Crystal  Space group  Method  Result  lab value
zircon-type NbBO4  -  r²SCAN+U  calculated lowest direct bandgap 3.13 eV  -
Th2P2Te  #164  HSE  calculated lowest direct bandgap 1.36 eV  -
Ge2RuI6  #148  HSE  calculated lowest direct bandgap 2.12 eV  -
Hg3Te2At2  #24  HSE  calculated lowest direct bandgap 1.87 eV  -
Ag2BaSiSe4  I-42m  HSE  calculated lowest direct bandgap 1.84 eV  -
CsCuAu2S2  #63  HSE  calculated lowest direct bandgap 3.03 eV  -
Cs2TaSbO6  Imma  HSE  calculated lowest direct bandgap 3.89 eV  -
delta-GaSe  -  HSE  calculated lowest direct bandgap 1.87 eV  GaSe (P63mc): band gap = 3.5 eV (film, 1 layer, 77 K, scanning tunnelling spectroscopy)
RbIrTaO6  Imm2  r²SCAN+rVV10  calculated lowest direct bandgap 0.35 eV  -
Au4I3Cl  #35  HSE  calculated lowest direct bandgap 2.21 eV  -
Y(ClO4)Cl2  I-4m2  r²SCANh  calculated lowest direct bandgap 6.17 eV; calculated density 2.95 g cm⁻³; energy above the lowest-energy combination of other phases 95 meV atom⁻¹  -
PdGeF8  #44  HSE  calculated lowest direct bandgap 3.14 eV; calculated density 4.52 g cm⁻³  -